First-principles data

In experiments on O2 W1 (P21/c), the volume is 11.09 Å³/atom (diffraction).
Task: estimate the PBEsol result for O2 W1 (Fm-3m, cubic).
Answer: V/N 9.8 Å³/atom

Q: What does PBEsol give for F2 Hg3 Te2 (I2_13, cubic) (remark: without LO-TO splitting)?
A: The ω_max(Γ) is 183 cm^-1.